DFT results

Calculations on Ge3PbSi6 [Imm2, #44] with PET-OMAD-S (machine-learned potential) (remark: without LO-TO splitting) yield a highest zone-center phonon of 470 cm-1.
Calculations on AcBrMgSn [R-3m, #166] with SevenNet-0+D3(BJ) (machine-learned potential) yield a volume of 31.5 Å³/atom.
With vdW-DF2, we obtain for 2H-S2Sn [P-3m1, #164] (+1.6% uniaxial strain along [11-20]) an energy relative to the unstrained cell of 1.575 meV/atom and a uniaxial stress, positive in tension of 1.242 GPa.
Calculations on ordered Ti2In0.5Ga0.5 [C2/m, #12] with MACE-MPA-0 (machine-learned potential) yield a bulk modulus of 117 GPa.
With PBEsol, we obtain for KMg2RbSb2 [P4mm, #99] a formation energy of -0.59 eV/atom.
Calculations on BaNiPt [Imma, #74] with HSE06 yield a volume of 19.5 Å³/atom.
With PBEsol, we obtain for Zn3CdSSe2Te [P1] (+1.6% uniaxial strain along [001], other dimensions held) (remark: without LO-TO splitting) a highest zone-center phonon of 283 cm-1.
Calculations on BFSe [R3m, #160] with PET-MAD-S 1.6+D3(BJ) (machine-learned potential) yield a bulk modulus of 33 GPa.
Calculations on Al4PAs3 [Pmm2] (-1.5% uniaxial strain along [001]) with GW (G₀W₀@r2SCAN) yield a calculated band gap of 2.13 eV.
Calculations on Hg2Se2Te3Zn3 [R3m, #160] with PBEsol yield a calculated band gap of 0.00 eV.
With r2SCANh, we obtain for ordered Ga0.875Al0.125N [R3m, #160] a calculated band gap of 3.07 eV.
Calculations on Ba2Nb2O8Sr [R-3m, #166] (on the lattice of Ba2SrV2O8) with HSE06 yield a calculated band gap of 6.17 eV.
With PBEsol, we obtain for CsMgSe3Y [Cmcm, #63] a mean electronic relative permittivity of 5.190 and a long-wavelength refractive index (mean over directions) of 2.278.
With PBEsol, we obtain for Mg5S3SeTe [Imm2] a volume of 25.2 Å³/atom.
Calculations on ordered Mg0.5Zn0.5O [P-3m1, #164] (+0.5% uniaxial strain along [0001]) with HSE06 yield a calculated band gap of 3.69 eV. Experiment gives Mg0.5Zn0.5O (alloy, P63mc) a band gap of 4.5 eV (film).
With MACE-MPA-0 (machine-learned potential), we obtain for Ta2Ru3IrAl2 [P4mm] an elastic constant C44 of 116.2 GPa, a Poisson's ratio (Hill average) of 0.331, a longitudinal speed of sound in a polycrystal of 5.562 km/s, a transverse speed of sound in a polycrystal of 2.796 km/s and an elastic Debye temperature of 379.6 K.
With PBEsol+U, we obtain for La2O6PtZn [R-3, #148] a hole mass (harmonic mean over directions) of 1.879 m_e.
With AM05, we obtain for KRbCu2ZrTe4 [P2] (remark: doubtful: it includes the strain energy of another functional's geometry) a formation energy of -0.68 eV/atom.
Calculations on Rh4IrPtCu6 [Cm] with SOGGA yield a volume of 12.6 Å³/atom.
Calculations on CuSnSrZn2 [Imm2, #44] (on the lattice of SrAuZn2Sn) with r2SCAN yield a resistivity at 300 K of 26.4 μΩ cm.
Calculations on Mg2Pt6B [Fm-3m] with HSE06 yield a Poisson's ratio (Hill average) of 0.361, a longitudinal speed of sound in a polycrystal of 4.285 km/s, a transverse speed of sound in a polycrystal of 1.998 km/s and an elastic Debye temperature of 274.2 K.
Calculations on Al2S3 [Imm2, #44] with PBEsol yield an elastic Debye temperature of 362.0 K.
Calculations on GeO2 [I41/amd, #141] with PBEsol yield a volume of 10.5 Å³/atom. Measurements on GeO2 (P42/mnm) find a volume of 9.21 Å³/atom (diffraction).
Calculations on KN3 [P4/mmm, #123] with PET-OMat-S (machine-learned potential) yield a shear modulus (Hill average) of 7.13 GPa, a Young's modulus (Hill average) of 19.04 GPa, an elastic constant C11 of 31.42 GPa, an elastic constant C12 of 5.68 GPa, an elastic constant C13 of 8.86 GPa and an elastic constant C33 of 80.29 GPa.